Computed values

Crystal	Space group	System	measured	Functional	Remark	Cell volume per atom [A^3/atom]
Ga2Al2N3As	#160	-	-	MACE-MPA-0 (machine-learned potential)	-	13
Cs2AuScCl6	P-3m1	-	-	PBE+U	-	32
CdZn4S5	#160	+1.5% [0001] uniaxial strain	-	DFT (PBEsol)	-	20
Ir2Ni2SiGe3	#6	-	-	DFT (PBE)	-	15
InGa2P3	P3m1	-	-	GFN1-xTB (tight binding)	-	23
TaMo3	#221	-	-	DFT (PBE)	-	17
Ta3Ru5B2	P4/mbm	-2.4% uniaxial strain along [110]	-	DFT (PBE)	doubtful: the k-mesh, or the interpolation on it, may be too coarse	13
alpha-chromium(III) oxide	-	+1% (11-20) biaxial strain	unstrained Cr2O3 (R-3c): volume 9.64 Å³/atom (298 K, diffraction)	PET-OMat-S (machine-learned potential)	-	10
Cu3PS4 (copper thiophosphate)	#7	-	Cu3PS4 (Pmn21): volume 17.52 Å³/atom (diffraction)	PET-OMAD-S (machine-learned potential)	-	17
Hf2ZrTiO8	#3	-0.8% [001] uniaxial strain	-	DFT (PBE)	-	14
PbZn2PSb	P4mm	at 4 GPa	-	DFT-LDA	-	22
β-quartz silicon dioxide	-	-0.5% [11-20] uniaxial strain	unstrained SiO2 (P6222): volume 13.23 Å³/atom (diffraction)	r2SCAN meta-GGA	-	14